Computed values

Within MACE-MPA-0 (machine-learned potential), Zn2AuZr [Fm-3m, no. 225] is found to have a polycrystalline longitudinal elastic wave velocity vl of 4.291 km s⁻¹, a transverse acoustic velocity vT in polycrystalline form of 2.225 km s⁻¹ and an elastic-constant Debye temperature TD of 289.0 K.
SrCoO6I [P312] was studied in r2SCAN (remark: doubtful), where its direction-averaged hole mass mh (harmonic mean) equals 6.931 m0.
Within HSE06, BaSrPdGa [R3m] (at 4 GPa) is found to have an electronic density of states near the Fermi level (within about 0.2 eV) of 0.805 states/eV per atom and a mean magnitude of the group velocity on the Fermi surface of 3.832 10⁵ m/s.
Within MACE-MPA-0 (machine-learned potential), InCdAsS [R3m, no. 160] ([0001] axis strained uniaxially by +0.75%) is found to have an E_strain of 0.398 meV atom⁻¹ and a stress along the uniaxial loading direction (positive for tension) of 0.607 GPa.
Within PBEsol, lanthanum dititanate [C2/m, no. 12] is found to have a volume per atom of 16.2 A^3/atom. In the lab, La2Ti2O7 (P21) shows a volume of 12.65 Å³/atom (diffraction).
Within PBEsol, W4MoC5 [Amm2] is found to have a volume per atom of 10.3 A^3/atom.
Zn4RbP3 [R-3m, no. 166] was studied in PBEsol, where its G_VRH equals 34.11 GPa, its VRH Young's modulus equals 85.31 GPa, its c11 equals 127.7 GPa, its c12 equals 42.47 GPa and its c13 equals 24.13 GPa.
Within PBEsol, Nb2YGe2 [I4/mmm, no. 139] (with the lattice vectors of YV2Ge2) (remark: doubtful) is found to have a c-axis Drude plasma frequency of 3.763 eV.